DFT results

Q: What does AM05 give for TaNbMoSi6 (space group P2)?
A: The V/N is 13.9 Å³ per atom.

Task: estimate the hybrid DFT (HSE06) result for KLiRbTe4V (space group I-4, no. 82).
Answer: V/N 38.1 Å³ per atom

Task: estimate the hybrid DFT (HSE06) result for AlAs2B (space group R3m, no. 160) ([1-100] axis strained uniaxially by -3%).
Answer: V/N 17.8 Å³ per atom

Q: What does DFT (LDA) give for As3B4P (space group Cm, no. 8)?
A: The V/N is 12.8 Å³ per atom.

Task: estimate the HSEsol result for epsilon-FeSi-type nickel monosilicide.
Answer: V/N 10.9 Å³ per atom
In experiments on NiSi (Pnma), the volume is 12.10 Å³/atom (diffraction).

Task: estimate the OFR2 result for ZrTe (space group P-6m2) (+1.5% uniaxial strain along [11-20]).
Answer: V/N 23.8 Å³ per atom
In experiments on unstrained ZrTe (P-6m2), the volume is 23.68 Å³/atom (diffraction).

Task: estimate the DFT (PBEsol) result for Ga2AlBN4 (space group P3m1).
Answer: V/N 9.8 Å³ per atom

Q: What does hybrid DFT (HSE06) give for C2Cr2Sr (space group I4/mmm, no. 139)?
A: The V/N is 14.8 Å³ per atom.

Task: estimate the MACE-MPA-0 (machine-learned potential) result for AgAlSe2 (silver aluminum diselenide) (space group R-3m, no. 166).
Answer: V/N 23.6 Å³ per atom
Measurements on AgAlSe2 (I-42d) find a volume of 23.83 Å³/atom (diffraction).

Task: estimate the HISS+SOC result for Ga5PAsSb3 (space group Imm2) (at 1 GPa).
Answer: V/N 24.9 Å³ per atom

Q: What does hybrid DFT (HSE06) give for F6FrOs (space group R-3m, no. 166) (-1% (10-10) biaxial strain)?
A: The V/N is 20.5 Å³ per atom.

Q: What does DFT (r2SCAN) give for FrLi3S2 (space group P-3m1)?
A: The V/N is 33.7 Å³ per atom.

Task: estimate the PET-OMat-S (machine-learned potential) result for ordered NaIn0.5Ga0.5Se2 (space group I-4, no. 82) (at a pressure of 1.5 GPa).
Answer: V/N 27.8 Å³ per atom

Task: estimate the DFT (PBEsol) result for CMoNTi (space group P2/m, no. 10).
Answer: V/N 9.7 Å³ per atom

Task: estimate the hybrid DFT (HSE06) result for Mo3Ir (space group Pm-3n) (at 2.5 GPa).
Answer: V/N 15.0 Å³ per atom

Q: What does MACE-MPA-0 (machine-learned potential) give for Al3InPAsSb2 (space group Cm)?
A: The V/N is 26.9 Å³ per atom.

Task: estimate the SevenNet-l3i5 (machine-learned potential) result for KOsF6 (potassium hexafluoroosmate(V)) (space group R-3m, no. 166).
Answer: V/N 16.3 Å³ per atom
Measurements on KOsF6 (R-3) find a volume of 15.14 Å³/atom (diffraction).

Q: What does DFT (r2SCAN) give for MgO (space group P42/mnm) (-1% uniaxial strain along [110])?
A: The V/N is 12.2 Å³ per atom.
As measured, unstrained MgO (Fm-3m) has a volume of 9.35 Å³/atom (300 K, diffraction).

Q: What does DFT (r2SCAN) give for HfNb5 (space group C2/m, no. 12)?
A: The V/N is 18.6 Å³ per atom.

Task: estimate the DFT (r2SCAN) result for LaOS (space group Cmce, no. 64).
Answer: V/N 19.6 Å³ per atom
In experiments on LaOS (Cmce), the volume is 19.43 Å³/atom (diffraction).

Task: estimate the hybrid DFT (HSE06) result for Ca2ZnO3 (space group P-3m1).
Answer: V/N 12.3 Å³ per atom

Q: What does TM give for IMgNSr (space group P-3m1, no. 164)?
A: The V/N is 21.7 Å³ per atom.

Q: What does vdW-DF-C09 give for GaMgRu (space group Pmmm, no. 47) (+2.4% (100) biaxial strain)?
A: The V/N is 18.7 Å³ per atom.

Task: estimate the DFT (PBEsol) result for Cu2InGaSe2Te2 (space group C2) (+1.5% biaxial strain in the (001) plane).
Answer: V/N 25.9 Å³ per atom